Hf$_3$Si$_3$N$_8$ (R3) was studied in HSE06, where its theoretical max. energy gap near E$_F$ equals 3.908 eV and its theoretical energy separation between the highest filled and lowest empty states equals 3.908 eV.
Bi substituting for Ge (site 1 of 2) in SnGe2Si3N8 (Pm) (1 in 4) was studied in HSEsol, where its theoretical max. energy gap near E$_F$ equals 1.145 eV and its theoretical energy separation between the highest filled and lowest empty states equals 0.000 eV.
Within HSE03, neutral Vac$_\text{Al}$ in a sheet of aluminium nitride (supercell of 32 atoms) (remark: doubtful) is found to have a theoretical max. energy gap near E$_F$ of 1.611 eV.
Within r2SCAN0, neutral Vac$_\text{Cd}$ in wurtzite cadmium monosulfide (P6$_3$mc) (supercell of 36 atoms) is found to have a theoretical max. energy gap near E$_F$ of 1.917 eV, a theoretical energy separation between the highest filled and lowest empty states of 1.020 eV, a M$_{tot}$ per cell of 2 Bohr magnetons and a maximum atom-resolved spin moment of 0.309 Bohr magnetons. In the lab, undoped CdS (wurtzite, P63mc) shows a band gap of 2.45 eV (direct).
Within PBE+D3(BJ), Ga$_3$AlS$_6$ (Cm) is found to have a theoretical max. energy gap near E$_F$ of 1.160 eV and a theoretical energy separation between the highest filled and lowest empty states of 1.160 eV.
Within HSE06@PBE, GeSiO$_4$ (P$\bar{4}$2$_1$m) is found to have a theoretical max. energy gap near E$_F$ of 5.103 eV and a theoretical energy separation between the highest filled and lowest empty states of 5.103 eV.
Within LAK, neutral Li$_\text{i}$ in rutile titanium(IV) oxide (P4$_2$/mnm) (supercell of 24 atoms) is found to have a theoretical max. energy gap near E$_F$ of 2.678 eV and a theoretical energy separation between the highest filled and lowest empty states of 0.000 eV. As measured, undoped TiO2 (rutile, P42/mnm) has a band gap of 3.03 eV.
Within HSE06, N$_\text{O}$ (1-fold site) in tetragonal lead(II) titanate (doped with 16.7% nitrogen and biaxially strained by +0.5% in the (001) plane) (remark: doubtful) is found to have a theoretical max. energy gap near E$_F$ of 1.554 eV, a M$_{tot}$ per cell of 1 Bohr magnetons and a maximum atom-resolved spin moment of 0.553 Bohr magnetons.
Within optB88-vdW, WSSe (R3m) is found to have a theoretical max. energy gap near E$_F$ of 0.868 eV and a theoretical energy separation between the highest filled and lowest empty states of 0.868 eV. As measured, WSSe (R3m) has an optical gap of 1.84 eV (film, 1 layer, photoluminescence band centre).
Within GFN1-xTB (tight binding), B$_\text{Si}$ (site 2 of 7) in Ge$_3$Si$_7$ (Cm) (1 out of 21) is found to have a theoretical max. energy gap near E$_F$ of 0.325 eV and a theoretical energy separation between the highest filled and lowest empty states of 0.000 eV. In experiments on Si0.70Ge0.30 (alloy, amorphous), the optical gap is 1.5 eV (film, hydrogenated (a-Si1-xGex:H)).
Within PBE+D3, a neutral Ga vacancy (4-fold site) in Mg2Ga3AlO8 (Cm) (28-atom cell) is found to have a theoretical max. energy gap near E$_F$ of 2.460 eV and a theoretical energy separation between the highest filled and lowest empty states of 0.000 eV.
Neutral Vac$_\text{P}$ (site 2 of 2) in In$_5$P$_3$As$_2$ (Cm) (supercell of 30 atoms) was studied in HSE06 (remark: doubtful), where its theoretical max. energy gap near E$_F$ equals 0.616 eV, its M$_{tot}$ per cell equals 0.500 Bohr magnetons and its maximum atom-resolved spin moment equals 0.115 Bohr magnetons. In the lab, In5P3As2 (alloy, F-43m) shows a band gap of 0.93 eV (film, 4 K, photoluminescence).
Within HSE06@PBE, neutral Vac$_\text{Ge}$ (site 2 of 2) in a sheet of GeAsSe (supercell of 24 atoms) is found to have a theoretical max. energy gap near E$_F$ of 1.365 eV and a theoretical energy separation between the highest filled and lowest empty states of 1.365 eV.
Zn$_\text{Hg}$ (next to 1 Se and 3 Te) in Hg$_2$SeTe (R3m) (1 out of 14) was studied in PBE0, where its theoretical max. energy gap near E$_F$ equals 1.020 eV and its theoretical energy separation between the highest filled and lowest empty states equals 1.020 eV.
Within r2SCAN0, Bi$_\text{S}$ in potassium lutetium sulfide (C2/m) (doped at 1 in 18, biaxially strained by -1.5% in the (10$\bar{1}$0) plane) (remark: doubtful) is found to have a theoretical max. energy gap near E$_F$ of 1.625 eV. Experimentally, KLuS2 (R-3m) has an optical gap of 4.03 eV (at room temperature, by photoluminescence excitation, on Eu-doped single-crystalline platelets).
Within B3LYP, neutral Vac$_\text{O}$ in alpha-tellurium(IV) oxide (supercell of 24 atoms) is found to have a theoretical max. energy gap near E$_F$ of 2.679 eV and a theoretical energy separation between the highest filled and lowest empty states of 2.679 eV. As measured, undoped TeO2 (α, P41212) has an optical gap of 3.75 eV.
Within HSE06@PBE, Zn$_\text{Mg}$ in MgGaAlO$_4$ (Imma) (1 out of 4) is found to have a theoretical max. energy gap near E$_F$ of 5.534 eV and a theoretical energy separation between the highest filled and lowest empty states of 5.534 eV.
Neutral Vac$_\text{P}$ (next to 4 Al) in GaAl$_3$P$_3$As (R3m) (supercell of 32 atoms) was studied in r2SCAN, where its theoretical max. energy gap near E$_F$ equals 0.542 eV and its theoretical energy separation between the highest filled and lowest empty states equals 0.000 eV.
A neutral O interstitial in Ba2SnTiO6 (Fm-3m) (30-atom cell) was studied in PBE0, where its theoretical max. energy gap near E$_F$ equals 4.898 eV and its theoretical energy separation between the highest filled and lowest empty states equals 4.898 eV.
GaBP$_2$ (P3m1) was studied in RPBE (remark: doubtful), where its theoretical max. energy gap near E$_F$ equals 0.467 eV and its theoretical energy separation between the highest filled and lowest empty states equals 0.467 eV.
Within HSE06, cobaltosic oxide (Fd$\bar{3}$m) is found to have a theoretical max. energy gap near E$_F$ of 3.157 eV, a theoretical energy separation between the highest filled and lowest empty states of 3.157 eV and a maximum atom-resolved spin moment of 2.427 Bohr magnetons. Experiment gives it an ordered moment of 3.26 μB (spinel, powder, for Co, 4.2 K, neutron diffraction).
A two-dimensional crystal of Ge$_2$PBr was studied in PBE, where its theoretical max. energy gap near E$_F$ equals 1.159 eV and its theoretical energy separation between the highest filled and lowest empty states equals 1.159 eV.
Neutral Vac$_\text{Cs}$ (next to 2 Br, 4 Cl, 4 Cs, 2 I and 2 Rb) in Cs$_3$Rb$_3$Cl$_3$IBr$_2$ (Cmm2) (supercell of 36 atoms) was studied in PBEsol, where its theoretical max. energy gap near E$_F$ equals 4.185 eV and its theoretical energy separation between the highest filled and lowest empty states equals 0.000 eV.
Cd$_\text{In}$ in LiSrIn$_3$P$_4$ (P$\bar{4}$3m) (dopant: Cd, 8.33%) was studied in PBEsol, where its theoretical max. energy gap near E$_F$ equals 0.446 eV and its theoretical energy separation between the highest filled and lowest empty states equals 0.000 eV.
Within PBE+D3(BJ), W$_2$Se$_3$Te (P3m1) is found to have a theoretical max. energy gap near E$_F$ of 0.742 eV and a theoretical energy separation between the highest filled and lowest empty states of 0.742 eV.
Neutral Ga$_\text{In}$ (6-fold site) in InGaO$_3$ (Cm) (supercell of 30 atoms) was studied in r2SCAN, where its theoretical max. energy gap near E$_F$ equals 1.925 eV and its theoretical energy separation between the highest filled and lowest empty states equals 1.925 eV. Experimentally, undoped InGaO3 (β-Ga2O3 type, C2/m) has a band gap of 3.3 eV (approximate).
A neutral O vacancy (site 2 of 4) in HfSnGe2O8 (Cmm2) (24-atom cell) was studied in revTPSS, where its theoretical max. energy gap near E$_F$ equals 1.319 eV and its theoretical energy separation between the highest filled and lowest empty states equals 1.319 eV.
Within PBEsol, BaPCl (Cc) (-3% biaxial strain in the (001) plane, indexed on the ordered cell) is found to have a theoretical max. energy gap near E$_F$ of 0.508 eV and a theoretical energy separation between the highest filled and lowest empty states of 0.508 eV.
Within PBEsol, InYAl2N4 (P-42m) is found to have a theoretical max. energy gap near E$_F$ of 1.313 eV and a theoretical energy separation between the highest filled and lowest empty states of 1.313 eV.
Neutral Ga$_\text{Cr}$ in CrGaO$_3$ (R3c) (supercell of 40 atoms) was studied in HSE06, where its theoretical max. energy gap near E$_F$ equals 4.397 eV, its theoretical energy separation between the highest filled and lowest empty states equals 4.397 eV, its M$_{tot}$ per cell equals 21 Bohr magnetons and its maximum atom-resolved spin moment equals 2.900 Bohr magnetons.
Bi$_\text{Ge}$ (site 3 of 5) in SiGe (R3m) (1 out of 20) was studied in BLYP, where its theoretical max. energy gap near E$_F$ equals 0.220 eV and its theoretical energy separation between the highest filled and lowest empty states equals 0.000 eV. Measurements on Si0.5Ge0.5 (alloy, amorphous) find an optical gap of 1.43 eV (film, hydrogenated a-Si,Ge:H, about 50 at.% Ge, magnetron sputtered, Tauc plot).
Neutral Vac$_\text{Ga}$ in ScGaN$_2$ (R$\bar{3}$m) (supercell of 28 atoms) was studied in HSE06, where its theoretical max. energy gap near E$_F$ equals 2.264 eV, its theoretical energy separation between the highest filled and lowest empty states equals 0.000 eV and its maximum atom-resolved spin moment equals 0.342 Bohr magnetons.